{"compound": "Bi2O3", "space_group": "#40", "method": "r2SCAN", "cell volume per atom [A^3/atom]": 20.1, "experimental value": "Bi2O3 (P-421c): volume = 16.88 Å³/atom (diffraction)"}
{"compound": "La3Nb2Ge2", "space_group": "#65", "method": "r2SCAN", "cell volume per atom [A^3/atom]": 26.1}
{"compound": "ScRhB", "space_group": "#10", "method": "r2SCAN", "cell volume per atom [A^3/atom]": 12.9}
{"compound": "Ba4SiP4", "space_group": "#114", "method": "LAK", "cell volume per atom [A^3/atom]": 33.0}
{"compound": "Cu2Ge2Te3", "space_group": "#2", "method": "r²SCAN+rVV10", "cell volume per atom [A^3/atom]": 25.8}
{"compound": "CaRu2Si", "space_group": "#51", "method": "r2SCAN", "cell volume per atom [A^3/atom]": 18.5}
{"compound": "Sr2TiSiO6", "space_group": "P-1", "system": "no spin", "method": "r2SCAN", "cell volume per atom [A^3/atom]": 13.0}
{"compound": "Co2FeSbO6", "space_group": "#33", "method": "r²SCAN+U", "cell volume per atom [A^3/atom]": 11.2}